First-principles data

With DFT (r2SCAN), we obtain for CaTi2Te5 [P2/c] a volume of 31.7 Å³/atom. With hybrid DFT (HSE06), we obtain for In6ReO12 [R-3, #148] a calculated least direct gap of 1.56 eV, a density of 7.61 g/cm³ and an energy above competing phases of 46 meV/atom. Calculations on RbCuCoF6 [P1, #1] with r2SCAN+U yield an energy of formation of -2.30 eV/atom. With r2SCAN+rVV10, we obtain for K2P [R-3m] a density of 1.99 g/cm³, an energy above competing phases of 30 meV/atom and a cohesive energy of 2.22 eV/atom. Calculations on CaBe5P4 [R3m, #160] with DFT (r2SCAN) yield a bulk modulus of 87 GPa. With DFT (r2SCAN), we obtain for MgTa2N4 [P2/c] a density of 9.03 g/cm³, an energy above competing phases of 122 meV/atom and a cohesive energy of 6.43 eV/atom. Calculations on Fe2W2O9 [Cmc2_1, #36] with r2SCAN+U yield a volume of 14.1 Å³/atom. With DFT (r2SCAN), we obtain for the CoRu (0001) surface [P6_3/mmc, #194] a surface energy of 2.30 J/m2. Calculations on In2V2Te5 [P-3m1, #164] with r2SCAN+rVV10 (remark: the magnetic order is undecided) yield a largest atomic moment of 2.59 μB, a magnetisation of 0.00 T, a size of the spin polarisation at Fermi level of 9 % and a lead of parallel spins over the best other order of -100 meV per magnetic atom. Calculations on LaSc3InN5 [P1, #1] with DFT (r2SCAN) yield a volume of 14.5 Å³/atom. When CuFeO2 (3-layer polytype, R-3m) is measured, the bulk modulus is 156 GPa (powder, high-pressure XRD to 10 GPa). Calculations on CuFeO2 [Pna2_1, #33] with r2SCAN+U yield a bulk modulus of 124 GPa. Calculations on HfCuGeAs [P4/nmm] with DFT (r2SCAN) yield a bulk modulus of 130 GPa. Calculations on HgGeMoBr6 [P-1, #2] with r2SCAN+rVV10 yield a density of 4.75 g/cm³, an energy above competing phases of 34 meV/atom and a cohesive energy of 2.80 eV/atom. With r2SCAN+U, we obtain for Bi4Fe3O12 [I-43d, #220] a volume of 14.4 Å³/atom. Calculations on Ru2FeAl [Fm-3m, #225] with DFT (r2SCAN) yield a volume of 13.1 Å³/atom. Calculations on Co7Si [Im-3m, #229] with DFT (r2SCAN) yield a shear modulus of 101 GPa and a Young's modulus of 261 GPa. Calculations on Al2AsSe5 [P2_1/c, #14] (no spin) with r2SCAN+rVV10 yield a density of 4.10 g/cm³ and a cohesive energy of 3.62 eV/atom. Calculations on Cu2O(O2) [C2/c, #15] with r2SCAN+U yield a bulk modulus of 125 GPa. Calculations on K8Ag2WS8 [C2, #5] with hybrid DFT (HSE06) yield a calculated band gap of 1.97 eV. Calculations on TiMn [Pm-3m, #221] with PBEsol+DMFT at 600 K with a fixed double counting, paramagnetic yield a paramagnet's gap by DMFT of 0.0 eV, a mass enhancement by DMFT of 1.55, an electronic heat capacity coefficient γ by DMFT, per formula unit of 10.9 mJ/(mol K²), a largest instantaneous local moment along one axis by DMFT of 2.06 μB and a paramagnet's largest lasting local moment along one axis by DMFT of 0.65 μB. Calculations on MgNiFeSnSe4 [Pmmn, #59] with r2SCAN+rVV10 yield a largest atomic moment of 3.09 μB and a lead of parallel spins over the best other order of -223 meV per magnetic atom. Calculations on YInW2N6 [Pbca] with r2SCAN+rVV10 yield a net moment of 0.00 μB/atom. With hybrid DFT (HSE06), we obtain for Na21CdZr12O35(NO2) [Pm, #6] a calculated band gap of 4.29 eV. With r2SCAN+rVV10, we obtain for Ti2CO2 [P-6m2, #187] an energy of formation of -2.20 eV/atom. With HSE06+D3, we obtain for V2OCl4 [C2/m, #12] an energy of formation of -1.90 eV/atom. Calculations on Ba3Sc2Cr2P2O5 [I4/mmm, #139] with DFT (r2SCAN) yield a volume of 17.4 Å³/atom. Calculations on Ti15MnC10 [R3m, #160] (double counting: fixed, bands: r2scan, kelvin: 600) with r2SCAN+DMFT at 600 K with a fixed double counting yield a magnetic ions' share of the states at the poorer edge of the gap by DMFT, taken as 0 if there is no gap or a wide band sets it of 0.00 %. With r2SCAN+U, we obtain for Ni5PtO8 [Immm, #71] an energy of formation of -1.02 eV/atom. With DFT (r2SCAN), we obtain for the WRuSi (112) surface [Pnma, #62] a surface energy of 2.26 J/m2. With DFT (r2SCAN), we obtain for Sr4Pt5 [Cmce, #64] an energy of formation of -0.90 eV/atom. With PET-MAD, harmonic, on a structure that the potential relaxed and DFT didn't, we obtain for LaHfO2(AsO4) [P-1] a lowest optical phonon at Γ (negative if imaginary) by a learned potential of 25 cm⁻¹, a highest phonon at Γ without the LO shift by a learned potential of 835 cm⁻¹, a lowest phonon among the waves that double the cell (negative if imaginary) by a learned potential of 12 cm⁻¹, a most imaginary phonon (negative, or 0 if there is none) by a learned potential of 0 cm⁻¹, a top of the phonon spectrum by a learned potential of 871 cm⁻¹ and a mean phonon frequency by a learned potential of 366 cm⁻¹. With r2SCAN+U+rVV10, we obtain for MoBr2F2 [Cmce, #64] a largest atomic moment of 1.31 μB, a magnetisation of 0.00 T and a lead of parallel spins over the best other order of -8 meV per magnetic atom.